| crystal | symmetry | system | functional | atomic volume [Å³/atom] | observed |
|---|---|---|---|---|---|
| triclinic C24H18N6 | P-1, #2 | - | rVV10 | 9.7 | volume 10.20 Å³/atom (298 K, diffraction) |
| Ca2RuAsO6 | C2/m | - | PBEsol | 11.0 | - |
| triclinic Co2PdSe4 | P-1, #2 | C2/m order | MACE-MPA-0 (machine-learned potential) | 18.2 | - |
| monoclinic C4F4N4SSe3Sn4 | Pm, #6 | -0.75% biaxial strain in the (001) plane | r2SCAN+rVV10 | 20.1 | - |
| orthorhombic Al6CuIr2Ni | Amm2, #38 | at 10 GPa | PBEsol | 12.8 | - |
| SrCu2O2 | I41/amd | - | r2SCAN | 14.7 | - |
| orthorhombic CdCsMg3Sb3 | Pmm2, #25 | - | r2SCAN+D3(BJ) | 31.5 | - |
| monoclinic H2O5V2 | C2/m, #12 | -1.2% biaxial strain in the (001) plane | PBEsol | 8.9 | - |